Simulation summary

formula	space group	system	method	remark	result	expt.
rhombohedral lutetium copper oxide (LuCuO2)	R-3m	-1.6% uniaxial strain parallel to [1-100]	r2SCAN	-	E_strained − E_unstrained 2.172 meV atom⁻¹; σ (uniaxial, tension positive) -2.562 GPa	-
cubic MnPd2In intermetallic	Fm-3m	-	PBEsol+DMFT	-	largest persistent d-electron local moment in the paramagnet 3.973 μB; max. instantaneous d moment 4.054 μB	-
rhombohedral NiAu2Sn4 intermetallic	R-3m	-	optPBE-vdW	-	theoretical band gap 0.00 eV	-
Zr2Fe8SiGe3	Amm2	no spin	r2SCAN	-	cell volume per atom 12.8 Å³ per atom	-
NiAs-type IrSn	-	-	r2SCAN	-	cell volume per atom 19.5 Å³ per atom	volume = 19.05 Å³/atom (diffraction)
ilmenite MgTiO3	-	-1.5% uniaxial strain parallel to [0001]	SevenNet-l3i5+D3(BJ) (machine-learned potential)	-	E_strained − E_unstrained 1.556 meV atom⁻¹; σ (uniaxial, tension positive) -3.232 GPa	-
CsAlS2	C2/c	on the lattice of CsAlSe2	PBEsol	-	theoretical band gap 3.13 eV	-
Sn5SiN8	R-3m	on the lattice of Sn5GeN8	PBEsol	doubtful: the gap is so narrow that the bands may be inverted	electron effective mass m* 0.11 mₑ	-
beta-MoGe2	-	(100) plane strained biaxially by +1.2%	WC	-	cell volume per atom 15.2 Å³ per atom	unstrained MoGe2 (Pnma): volume = 15.65 Å³/atom (diffraction)
triclinic C6H4ClN3	P-1	at 1.5 gigapascals	HSE06+D3(BJ)	doubtful	reciprocal of the direction-averaged inverse hole effective mass 3.166 mₑ	-
cubic Zn2Gd intermetallic	Fd-3m	+2% uniaxial strain parallel to [110]	PET-OMat-S (machine-learned potential)	-	cell volume per atom 19.8 Å³ per atom	-
rhombohedral Hf5C4O	R-3m	same cell size and shape as Ti5C4O	MACE-MPA-0 (machine-learned potential)	-	G_VRH 262.5 GPa; Young's modulus E in the Hill approximation 677.4 GPa; stiffness matrix element C11 889.2 GPa; stiffness matrix element C12 361.7 GPa; stiffness matrix element C13 395.8 GPa; stiffness matrix element C33 765.6 GPa	-
tetragonal cadmium tin selenide (CdSn4Se5)	I4/m	at 4.5 gigapascals	N12	-	cell volume per atom 24.1 Å³ per atom	-
tetragonal PrScOS2	P4/nmm	-	PBEsol+SOC	-	net magnetization 0.34 μ_B/atom	-
trigonal Sc3Pd2Cu intermetallic	P-3m1	-	HSE06	-	theoretical band gap 0.00 eV	-
C4H20B4Cl2P2O6	P-1	-	HSE06+D3	-	theoretical band gap 5.28 eV	-
orthorhombic CoIn2 intermetallic	Cmc21	at 7.5 gigapascals	PET-OMAD-S (machine-learned potential)	-	ΔH relative to Fddd 157.5 meV atom⁻¹	-
RbZnAuTe2	Cmme	+1.2% biaxial strain in the (010) plane	HSE06	-	theoretical band gap 2.06 eV	-
tetragonal tantalum ruthenium aluminum germanide (TaRu2Al2Ge)	I4/mmm	-	HSE06	-	theoretical band gap 0.00 eV	-
tetragonal Mg4LaAl3 intermetallic	P4/mmm	(100) plane strained biaxially by -3%	LDA	-	cell volume per atom 22.1 Å³ per atom	-
tetragonal Ba2Mo2PO5	P4/mmm	-	HSE06	-	cell volume per atom 14.4 Å³ per atom	-
Co2Ni2AgAl5	P2/m	on the lattice of Co2Ni2CuAl5	PBEsol	-	net magnetization 0.05 μ_B/atom	-
tetragonal lanthanum cobalt arsenide (LaCoAs)	I41md	-	HSE06	doubtful: a missing or small moment may come from starting with too little spin, or none	lowest zone-center optical phonon frequency (negative if imaginary) 71.48 1/cm	-
monoclinic MgLi2SiS2Se2	Pm	Pm chemical order, 50% hetero-pairs	PBEsol	-	energy difference ΔE with respect to the C2 ordered configuration 5.512 meV atom⁻¹	-